Crystal  Symmetry  Case  Functional  Remark  Result  measured
SrWO4  C2/c  In substituting for W, 1 in 4  r2SCAN  -  unit-cell edge length a 7.799 Å; lattice parameter b 11.90 Å; c-axis lattice parameter 5.561 Å; avg. dopant–NN distance (4 neighbors) 2.064 Å; relative change in volume per atom 1.001 %  -
RbLaTl2I6  R3  Pb substituting for Tl (site 1 of 2), 1 in 6  r2SCAN  -  unit-cell edge length a 8.736 Å; c-axis lattice parameter 22.72 Å; avg. dopant–NN distance (6 neighbors) 3.261 Å; relative change in volume per atom -1.736 %  -
Mg2Al2Se5  P-3m1, No. 164  -  HSE06+D3  -  unit-cell edge length a 3.860 Å; c-axis lattice parameter 16.13 Å; density 3.969 g/cm³; average nearest-neighbor distance ⟨dNN⟩ 2.451 Å; average interlayer distance d 16.13 Å  a = 3.88 Å
Ni5O8  C2/m  -  HSE06  not the ground state  unit-cell edge length a 9.366 Å; lattice parameter b 5.566 Å; c-axis lattice parameter 4.750 Å; density 5.706 g/cm³; average nearest-neighbor distance ⟨dNN⟩ 1.847 Å; angle β between the conventional lattice vectors a and c 97.88 °  -
CsHf2Br9  P2/c  -  HSE06  -  unit-cell edge length a 10.60 Å; lattice parameter b 7.285 Å; c-axis lattice parameter 13.53 Å  -
Ti3PdNi2  P4/mmm  -  r2SCAN  -  unit-cell edge length a 2.880 Å; c-axis lattice parameter 10.14 Å; density 7.255 g/cm³; average nearest-neighbor distance ⟨dNN⟩ 2.608 Å; smallest interatomic separation 2.530 Å  -
Pb3Sn2S2Te3  Cm, No. 8  Al incorporated on the Sn sublattice (Al_Sn) (next to 3 S and 3 Te), site fraction 1/6  PBEsol  -  unit-cell edge length a 7.537 Å; lattice parameter b 4.346 Å; c-axis lattice parameter 17.77 Å; avg. dopant–NN distance (6 neighbors) 2.709 Å; relative change in volume per atom -1.442 %  -
In7NP3As3  Imm2, No. 44  -  PBEsol  -  unit-cell edge length a 4.143 Å; lattice parameter b 4.145 Å; c-axis lattice parameter 40.43 Å  -